[r²SCAN] As1 Cs1 O8 V2 [P-3, no. 147]: magnetization M = 0.00 μB/atom
[r2SCAN+rVV10] Au1 Ba2 Br1 O2 [R-3m, no. 166]: ρ = 6.08 g/cm³, cohesive energy of the solid = 4.79 eV atom⁻¹
[r²SCAN] lead yttrium silver selenide (Pb2YAgSe4) [Cmmm, no. 65]: ΔH_f = -1.00 eV atom⁻¹
[PBEsol] barium magnesium cadmium telluride (BaMg2Cd2Te5) [P-4m2, no. 115]: ρ = 5.10 g/cm³
[PBE] nickel vanadium selenide (NiVSe) [Pnma, no. 62]: cell volume per atom = 13.8 Å^3/atom
[PBE] calcium platinum beryllium boride (Ca2Pt9Be4B2) [P6/mmm, no. 191]: ΔH_f = -0.67 eV atom⁻¹
[HSE06] strontium holmium oxide (SrHo2O4) [Pnma, no. 62] (remark: 4f moments left out): magnetization M = 0.00 μB/atom
[r²SCAN] ScPt4Al [P4/mmm]: G-modulus = 92.7 GPa
[r²SCAN] Cl3 Co1 H3 O1 [P63, no. 173]: ρ = 2.43 g/cm³, E_compound − E_competing phases = 21 meV per atom, cohesive energy of the solid = 3.25 eV atom⁻¹
[r²SCAN] iron antimonide (Fe3Sb2) [P-6m2, no. 187]: ΔH_f = 0.18 eV atom⁻¹
[r2SCAN+U] manganese oxide (Mn5O6) [C2, no. 5]: calculated band gap = 0.32 eV
[r2SCAN linear response] Br3 Cl1 K2 Ni1 [Immm, no. 71]: energy width of the spin-wave dispersion from a linear-response (LR) calculation = 165 meV, Weiss constant θ from linear-response J_ij = -541 K, spin-wave velocity v_sw from linear-response theory = 92.1 km/s
[r2SCAN+rVV10] silver tantalum chloride (AgTaCl7) [P1, no. 1]: magnetization M = 0.00 μB/atom
[r²SCAN] sodium zinc fluoride (Na2ZnF4) [Fd-3m, no. 227]: magnetization M = 0.00 μB/atom
[r2SCAN+rVV10] Cl3 Cr5 O12 [R3, no. 146] (remark: the magnetic order is undecided): site magnetic moment (max.) = 1.96 μB, magnetic polarization J = 0.10 T, magnetic energy difference ΔE = E_other − E_FM (lowest-energy other order) = 0.0 meV per magnetic atom
[r2SCAN+D4] tungsten arsenide (WAs2) [C2/m, no. 12], nonmagnetic calculation: ΔH_f = -0.10 eV atom⁻¹
[r2SCAN+U] nickel titanium oxide (Ni7Ti2O11) [C2/m, no. 12]: cell volume per atom = 9.9 Å^3/atom
[HSE06] Li3AuO [Pm-3m]: calculated band gap = 1.09 eV
[r2SCAN+rVV10] rubidium palladium sulfide (RbPd4S2) [Cmmm, no. 65] (remark: the magnetic order is undecided): magnetization M = 0.06 μB/atom
[r²SCAN] iron nickel arsenide (Fe3NiAs2) [I-42d, no. 122]: site magnetic moment (max.) = 3.03 μB, magnetic polarization J = 1.11 T, absolute value of the spin polarization at E_F = 85 %, magnetic energy difference ΔE = E_other − E_FM (lowest-energy other order) = 60 meV per magnetic atom
[r2SCAN+D3] antarcticite (CaCl2·6H2O): cell volume per atom = 9.7 Å^3/atom [measured: volume 10.12 Å³/atom (diffraction)]
[r2SCAN+rVV10] C1 O2 Zr2 [R-3m, no. 166]: ρ = 5.53 g/cm³, E_compound − E_competing phases = 232 meV per atom, cohesive energy of the solid = 7.54 eV atom⁻¹
[r2SCANh] rocksaline MgWN2: calculated band gap = 1.62 eV
[HSE06] sodium calcium rhenium oxide (NaCaRe3O12) [P63/m, no. 176]: magnetization M = 0.00 μB/atom